Calculated properties

PBEsol predicts that HfO6SnSr2 (I4/m, #87) has a density ρ of 7.072 g/cm3, an average nearest-neighbor distance ⟨d_NN⟩ of 2.164 Å, an a-axis lattice constant of 5.698 Å, a unit-cell edge length c of 8.221 Å and an average nearest-neighbor distance at the 12-coordinate Sr site of 2.879 Å. PBEsol predicts that theta-aluminum(III) oxide ((001) biaxial strain, ε = -3%) has a mean in-plane normal stress in the tension-positive convention of -10.04 GPa. r2SCAN gives titanium trialuminide (Pmm2, #25) a S-wave velocity of the polycrystalline material of 4.546 km s⁻¹ and a Debye temperature derived from elastic moduli of 596.1 K. In the lab, TiAl3 (I4/mmm) shows a Debye temperature of 681 K (single crystal, 295 K, from elastic constants, ultrasonic velocities). revTPSS predicts that NbSi4TiW2 (Pmm2, #25) ([100] axis strained by +2.4%, remaining dimensions unchanged) has a calculated band gap of 0.00 eV. Stillinger-Weber (force field) gives ordered Hg0.5Zn0.5S (P3m1, #156) ((0001) biaxial strain, ε = -1.2%) a wavenumber of the lowest-lying optical phonon at the Brillouin zone centre (negative if imaginary) of 72.44 1/cm. r2SCAN gives TiWSi (P3m1) an average volume per atom of 16.0 Å^3/atom. rev-vdW-DF2 predicts that ordered PbS0.6Te0.4 (I4/mmm, #139) (ε_biax = +1.5% in the (110) plane, all other strains zero) has a calculated band gap of 0.20 eV. rVV10 gives V2Pt3SSe9 (P3m1) a magnetic moment per atom of 0.17 Bohr magnetons per atom. rSCAN predicts that cubic barium metatitanate has a directional harmonic mean hole mass ⟨1/m_h*⟩⁻¹ of 1.163 m0. MACE-MPA-0+D3(BJ) (machine-learned potential) predicts that Sc2GaAl3N6 (Cm) has a Hill shear modulus of 71.84 GPa, an aggregate Young's modulus Y (VRH) of 188.2 GPa, a Voigt-Reuss-Hill Poisson ratio ν_VRH of 0.310, a longitudinal sound velocity v_l (polycrystalline) of 8.248 km s⁻¹, a S-wave velocity of the polycrystalline material of 4.330 km s⁻¹ and a Debye temperature derived from elastic moduli of 634.7 K. PBE predicts that MoGe2 (Pnma) (+1% uniaxial strain along [001]) has an electronic DOS in a window of about ±0.4 eV centered on the Fermi energy of 0.159 states/eV per atom, a strain energy of 1.377 meV atom⁻¹ and a stress along the uniaxial loading direction (positive for tension) of 2.838 GPa. PBEsol predicts that FeIr3Sn4 (R3, #146) ((0001) biaxial strain, ε = +1.6%) (remark: not the ground state) has an electronic density of states at the Fermi level N(E_F) of 0.623 states/eV per atom, a near-E_F spin polarization of -61.61 %, a largest atomic spin magnetic moment of 1.727 Bohr magnetons, a strain energy of 2.315 meV atom⁻¹ and a mean in-plane normal stress in the tension-positive convention of 1.278 GPa.